FeCoPt (Cmcm) / r2SCAN / a 4.128 Å / b 7.150 Å / c-axis length 5.232 Å / theoretical density 13.33 g/cc / mean nearest-neighbour distance 2.461 Å / avg. distance from Co to its 11 NNs 2.608 Å
TaNb2WS8 (Pmm2) / r2SCAN+D3(BJ) / a 3.288 Å / b 12.25 Å / c-axis length 5.713 Å
α-TcCl3, ruthenium incorporated on the technetium sublattice, 1 of 6 replaced / r2SCAN+D3(BJ) / a 10.17 Å / c-axis length 20.24 Å / average distance from the dopant site to its 7 nearest neighbors 2.403 Å / change in average atomic volume -1.150 %
Mn2Fe2Ni3 (I4mm) / PBEsol (remark: doubtful) / a 2.436 Å / c-axis length 24.57 Å
CrIr2Rh (I4/mmm) / PBEsol / a 3.773 Å / c-axis length 7.472 Å / theoretical density 16.84 g/cc / mean nearest-neighbour distance 2.655 Å / shortest nearest-neighbor distance 2.655 Å
Rb2TcCl6 (Fm-3m) / r2SCAN / a 9.911 Å
In5GaAs3Sb3 (Cm) / r2SCAN / a 16.43 Å / b 4.424 Å / c-axis length 10.55 Å
Ag2CdSnS2Se2 (Fmm2), bromine incorporated on the sulfur sublattice, 1 of 8 replaced / r2SCAN / a 8.333 Å / b 8.407 Å / c-axis length 12.24 Å / average distance from the dopant site to its 4 nearest neighbors 2.905 Å / change in average atomic volume 2.160 %
Ta3V2C5 (I4/mmm) / r2SCAN / a 3.088 Å / c-axis length 21.78 Å / theoretical density 11.27 g/cc / mean nearest-neighbour distance 2.142 Å / shortest nearest-neighbor distance 2.122 Å
Y7CoI12 (R-3), lutetium incorporated on the yttrium sublattice (6-fold site), doped with 14.3% lutetium / HSE06 / a 15.54 Å / c-axis length 10.84 Å / average distance from the dopant site to its 6 nearest neighbors 2.983 Å / change in average atomic volume -0.485 %
Mn4GeS8 (R-3m) / r2SCAN / a 6.942 Å / c-axis length 17.89 Å
Ga2GeS (I-42d) / r2SCAN / a 5.586 Å / c-axis length 11.32 Å
Zr2TiAu (P4/mmm) / r2SCAN / a 3.148 Å / c-axis length 8.085 Å
ordered Hg0.75Zn0.25Te (Pc) / r2SCAN / a 7.914 Å / b 9.141 Å / c-axis length 7.896 Å / theoretical density 7.253 g/cc / mean nearest-neighbour distance 2.748 Å / cell angle beta (conventional cell) 109.3 deg
Cd4SnS4Se (R3m) / r2SCAN / a 3.936 Å / c-axis length 48.29 Å / theoretical density 5.963 g/cc / mean nearest-neighbour distance 2.761 Å / shortest nearest-neighbor distance 2.727 Å
Ti2WMoTe8 (Pmm2) / r2SCAN+rVV10 / a 3.614 Å / b 13.81 Å / c-axis length 6.360 Å
CaZn11 (I41/amd), Al substituting for Zn (site 3 of 3), 1 in 22 / r2SCAN / a 10.52 Å / c-axis length 6.753 Å / average distance from the dopant site to its 10 nearest neighbors 2.697 Å / change in average atomic volume 0.593 %
BaCrO4 (I41/amd), strontium incorporated on the barium sublattice, 1 of 6 replaced / r2SCAN / a 7.837 Å / c-axis length 6.807 Å / average distance from the dopant site to its 8 nearest neighbors 2.658 Å / change in average atomic volume -1.926 %
AgBi2S3F (P21/m), arsenic incorporated on the sulfur sublattice (6-fold site), 1 of 12 replaced / r2SCAN / a 7.394 Å / b 3.963 Å / c-axis length 11.02 Å / average distance from the dopant site to its 6 nearest neighbors 2.816 Å / change in average atomic volume 0.878 %
Ca2LaSe3 (P-3m1) / r2SCAN / a 4.216 Å / c-axis length 10.49 Å
Pt9CuZn2 (P4/mmm), gallium incorporated on the zinc sublattice, 1 of 8 replaced / r2SCAN / a 3.888 Å / c-axis length 11.64 Å / average distance from the dopant site to its 12 nearest neighbors 2.749 Å / change in average atomic volume 0.108 %
MgNi (P63/mmc) / r2SCAN / a 4.994 Å / c-axis length 7.923 Å / theoretical density 4.833 g/cc / mean nearest-neighbour distance 2.539 Å / shortest nearest-neighbor distance 2.358 Å
tetragonal VIr / r2SCAN / a 2.740 Å / c-axis length 3.636 Å [experiment: a = 2.77, c = 3.651 Å (diffraction)]
BaZrWN4 (P21/m) / HSE06 / a 5.769 Å / b 5.907 Å / c-axis length 7.363 Å
RuFeIr4 (Pmmm) / PBEsol / a 2.680 Å / b 3.764 Å / c-axis length 8.000 Å / theoretical density 19.05 g/cc / mean nearest-neighbour distance 2.630 Å / shortest nearest-neighbor distance 2.580 Å
GaPOS3 (P1), chlorine incorporated on the oxygen sublattice, doped with 16.7% chlorine / HSE06 / a 5.434 Å / b 5.654 Å / c-axis length 5.706 Å / avg. dopant–NN distance 2.194 Å / change in average atomic volume 2.850 %
ordered Zr0.5Ti0.5Se2 (P2/m), tantalum incorporated on the zirconium sublattice, 1 of 4 replaced / r2SCAN+D3(BJ) / a 6.108 Å / b 3.631 Å / c-axis length 6.286 Å / average distance from the dopant site to its 6 nearest neighbors 2.579 Å / change in average atomic volume -1.864 %
LaRu2Ga2B (P4/mmm) / r2SCAN / a 4.197 Å / c-axis length 5.630 Å
Ga4Al3P4As3 (Cm), germanium incorporated on the aluminum sublattice (site 3 of 3), 1 of 9 replaced / r2SCAN / a 17.11 Å / b 3.931 Å / c-axis length 9.638 Å / average distance from the dopant site to its 4 nearest neighbors 2.465 Å / change in average atomic volume 0.319 %
Rh2NiZn4 (I4/mmm) / r2SCAN / a 5.736 Å / c-axis length 6.014 Å
4H-ZnS (P63mc) / r2SCAN / a 3.808 Å / c-axis length 12.46 Å [experiment: a = 3.82, c = 12.48 Å (4H)]
AgIBr2 (C2/m), mercury incorporated on the silver sublattice, 1 of 8 replaced / r2SCAN / a 7.497 Å / b 4.278 Å / c-axis length 8.054 Å / average distance from the dopant site to its 6 nearest neighbors 2.972 Å / change in average atomic volume 1.136 %